First-principles data

## MnSTe (F-43m, #216), on the lattice of ReSTe
HSE06 results
theoretical band-gap energy: 0.21 eV

## BeCd4Se3Te2 (Imm2, #44), at 1 GPa
HSE06 results
theoretical band-gap energy: 1.43 eV

## SrO2 (Cmcm, #63), -1% uniaxial strain along [100]
HSE06 results
theoretical band-gap energy: 4.43 eV

## K3VO4 (I-42m, #121)
LDA+U results
theoretical band-gap energy: 3.68 eV

## NiCu (Pmma), on the lattice of PtCu
PBEsol+SOC results
theoretical band-gap energy: 0.00 eV

## Cs2Li4LaAcAs4 (C2/m, #12)
LDA results
theoretical band-gap energy: 0.88 eV

## Pd6Te3Se (R3)
r2SCAN results
theoretical band-gap energy: 0.00 eV

## Sb4S3SeTe2 (R3m, #160), +3.6% shear strain between [11-20] and [1-100]
HSE06+D3(BJ) results
theoretical band-gap energy: 0.29 eV

## Ga2AlInAs3Sb (Cm), -1% biaxial strain in the (100) plane
r2SCAN results
theoretical band-gap energy: 0.77 eV

## MoNbS2Se2 (Amm2)
r2SCAN+D3(BJ) results
theoretical band-gap energy: 0.00 eV

## Rb2AuAs (Cmcm, #63)
GW (G0W0 from HSE06) results
theoretical band-gap energy: 1.97 eV

## SrCa3Ge4 (Cm), +2% uniaxial strain along [100]
HSE12s results
theoretical band-gap energy: 0.00 eV

## Ti4CoSi (I422, #97)
LAK results
theoretical band-gap energy: 0.00 eV

## Rb4BeP2 (R-3m, #166)
HSE06 results
theoretical band-gap energy: 1.55 eV

## InGaZnO4 (R3m, #160), -3% biaxial strain in the (0001) plane
r2SCAN0 results
theoretical band-gap energy: 4.05 eV
lab value: unstrained InGaZnO4 (R-3m): band gap = 3.5 eV (single crystal)

## BaIn2AgZn (I4mm)
PBEsol results
theoretical band-gap energy: 0.00 eV

## Cu3In2 (P-3m1, #164), on the lattice of Ag3In2
HSE12 results
theoretical band-gap energy: 0.00 eV

## LaVO4 (I41/a)
PBEsol results
theoretical band-gap energy: 3.09 eV
lab value: LaVO4 (monoclinic monazite, P21/c): band gap = 3.4 eV (powder, 300 K, diffuse reflectance)

## Si2Sb2Te3Se3 (P1, #1)
rVV10 results
theoretical band-gap energy: 0.37 eV

## Cu2NiSiO4 (P2/m, #10)
PBEsol results
theoretical band-gap energy: 0.69 eV

## rutile RuO2, +3% biaxial strain in the (110) plane
HSE06 results
theoretical band-gap energy: 0.00 eV
lab value: unstrained RuO2 (P42/mnm): band gap = 0 eV (a metal, no gap)

## K3NaS4O10 (Pm, #6)
DSH results
theoretical band-gap energy: 7.08 eV

## HfZrTi2S8 (P3m1, #156), -3% uniaxial strain along [11-20], other dimensions held
MGGAC results
theoretical band-gap energy: 0.62 eV

## HgZn4SeTe4 (Cm), +1.5% biaxial strain in the (001) plane, other dimensions held
PBEsol results
theoretical band-gap energy: 0.37 eV

## AgInSiS4 (I-4)
DD-r2SCANH results
theoretical band-gap energy: 3.31 eV

## Pt4BP (P4/mmm, #123)
PBEsol results
theoretical band-gap energy: 0.00 eV

## Mg2ScTaO6 (R3, #146), +1.5% biaxial strain in the (0001) plane, other dimensions held
HSEsol results
theoretical band-gap energy: 5.95 eV

## NaIn2GaI4 (P2/m, #10), +0.75% uniaxial strain along [001]
TM results
remark: doubtful: the differences between the cells may be largely numerical noise or rounding
theoretical band-gap energy: 1.05 eV

## Co2NiAl3 (C2/m, #12), -1.5% biaxial strain in the (001) plane
HSE06 results
theoretical band-gap energy: 0.00 eV

## Zr4PdAg (Cmmm, #65), on the lattice of Zr4PdCu
r2SCAN results
theoretical band-gap energy: 0.00 eV

## InGaS2 (Pmn2_1, #31), -2.4% uniaxial strain along [010]
WC results
theoretical band-gap energy: 1.80 eV

## SnPb3Se2Te2 (R3m, #160)
HISS results
theoretical band-gap energy: 0.78 eV